DFT results

Q: What does DFT-r2SCAN give for CuNi6Mo2 (space group P4_2/mnm, #136)?
A: The V/N is 12 Å³/atom.

Task: estimate the r2SCAN+rVV10 result for Bi5ZnSr8 (space group I-4, #82).
Answer: V/N 37 Å³/atom

Q: What does DFT-r2SCAN give for YMg2Al (space group P4/mmm)?
A: The V/N is 23 Å³/atom.

Experiment gives InS (Pnnm) a volume of 23.29 Å³/atom (diffraction).
Q: What does DFT-r2SCAN give for InS (space group R-3m, #166)?
A: The V/N is 24 Å³/atom.

Task: estimate the r2SCAN+U result for UInNaCl6 (space group P-31c, #163).
Answer: V/N 32 Å³/atom

Q: What does DFT-r2SCAN give for GdSeS (space group P21/c)?
A: The V/N is 22 Å³/atom.

Task: estimate the DFT-r2SCAN result for Pa2MnSeS4 (space group C2/m, #12).
Answer: V/N 21 Å³/atom

Task: estimate the DFT-r2SCAN result for Al5Co6Nb (space group Cmmm, #65).
Answer: V/N 12 Å³/atom